First-principles data

| crystal | space group | case | theory | remark | result | experiment |
|---|---|---|---|---|---|---|
| CrMn2O6 | Cmce, No. 64 | - | LDA+U | - | maximum spin magnetic moment on a single atom 3.035 μ_B | - |
| SrCaZnN2 | Cmcm, No. 63 | - | optB88-vdW | - | E_form -0.9 eV atom⁻¹ | - |
| MgZn5O6 | R3, No. 146 | neutral Zn-site vacancy (VZn) (site 3 of 3), 24-atom cell | PBE | doubtful: the moment doesn't fit the electron count, so bands are partly filled on this k-mesh | net magnetic moment of the simulation cell (spin only) 1.82 μ_B; maximum spin magnetic moment on a single atom 0.301 μ_B | - |
| In4P3As | R3m, No. 160 | neutral antisite In on the P sublattice (InP) (site 1 of 3), 32-atom cell | LDA | - | calculated ε(lowest unoccupied) − ε(highest occupied) 0.000 eV | - |
| TiSnS4 | P2/m | sheet, 2 layers | PBE+D3(BJ) | - | cleaving energy 0.4 J/m² | - |
| Mg3Zn5O8 | P3m1, No. 156 | neutral Mg-site vacancy (VMg) (site 2 of 3), 48-atom cell, from the pure elements | SevenNet-0 (machine-learned potential) | - | defect formation energy 7.9 eV | - |
| LaLuY2O6 | Cm, No. 8 | (010) face, 5.5 Å film | PET-OMat-S (machine-learned potential) | - | surface energy per unit area 1.3 J/m² | - |
| WMoS3Se | Cm, No. 8 | - | HSE06@PBE | - | calculated direct band gap 2.054 eV | - |
| Nb2O5 | Pmmn, No. 59 | - | PBE | - | calculated band gap Eg 2.2 eV | Nb2O5 (phase not stated): band gap 3.4 eV (n-type) |
| IrPtGe2 | Pmn2_1, No. 31 | (100) face, 5.5 Å film | PBEsol+SOC | doubtful | DOS near EF (about ±0.2 eV) 0.493 states/eV per atom | - |
| Fe3NiAu4 | P2/m, No. 10 | - | LDA (VWN) | doubtful: it includes the strain energy of another functional's geometry | E_mix (ref. Fe3Ni5 and Fe3Au5, both P2/m) 9.117 meV per atom | - |
| Sc2GaN3 | I4/mmm, No. 139 | - | PBEsol | - | cell length a 3.126 angstrom; cell length c 13.15 angstrom; density ρ 5.210 g/cc; average nearest-neighbor distance ⟨dNN⟩ 2.153 angstrom; Ga–neighbour distance averaged over the 6 closest atoms 2.193 angstrom | - |
| Pb5Se4Te | C2/m, No. 12 | - | HSE06@PBE | - | calculated band gap Eg 0.7 eV | - |
| YNbO4 | P2/c, No. 13 | - | revPBE | - | V/N 13 Å^3/atom | YNbO4 (C2/c): volume 12.22 Å³/atom (diffraction) |
| Ga4TeSe3 | P3m1 | Hg substituting for Ga (site 2 of 4), 1 in 16 | PBE+D3(BJ) | - | cell length a 3.831 angstrom; cell length c 16.33 angstrom; average distance from the dopant site to its 4 nearest neighbors 2.773 angstrom; ΔV/V (per-atom volumes) 0.099 % | - |
| Ba2HfTaO6 | P4/mmm, No. 123 | - | PBEsol | doubtful: it includes the strain energy of another functional's geometry | E_form -3.3 eV atom⁻¹ | - |
| PtCoAl4 | I422, No. 97 | - | EAM (force field) | doubtful: it relaxed to a cell whose proportions differ from the given one's by over 8% | V/N 16 Å^3/atom | - |
| beta-Bi2Pd | - | Sb atom occupying a Bi lattice site (SbBi), under -1.2% of biaxial strain in the (001) plane, 1 in 18 | r2SCAN+D3(BJ)-ATM | - | DOS near EF (about ±0.4 eV) 0.396 states/eV per atom | - |
| 2H-WTe2 | - | 2D sheet, 4 layers | rev-vdW-DF2 | - | E_vac − E_CBM 4.0 eV | - |
| Al2AsSb | P3m1, No. 156 | - | PBEsol | - | cell length a 4.176 angstrom; cell length c 6.890 angstrom; density ρ 4.000 g/cc; average nearest-neighbor distance ⟨dNN⟩ 2.520 angstrom; minimum interatomic distance 2.473 angstrom | - |
| rock-salt HfN | Fm-3m | (001) surface, 4.5 Å film | r2SCAN+SOC | - | WF 2.7 eV | HfN (Fm-3m): work function 3.7 eV |
| InS | C2/m, No. 12 | 2D sheet, 5 layers | HSE03 | - | IP 6.0 eV | - |
| MnCoPd3Pt3 | P-4m2, No. 115 | Cu atom occupying a Pd lattice site (CuPd) (next to 4 Co, 4 Pd and 4 Pt), 8.33% Cu | PBEsol | - | cell length a 3.837 angstrom; cell length c 7.630 angstrom; average distance from the dopant site to its 12 nearest neighbors 2.668 angstrom; ΔV/V (per-atom volumes) -0.656 % | - |
| MoSTe | Cm | sheet, 1 layer | PBE0@PBE | - | calculated direct band gap 2.412 eV | - |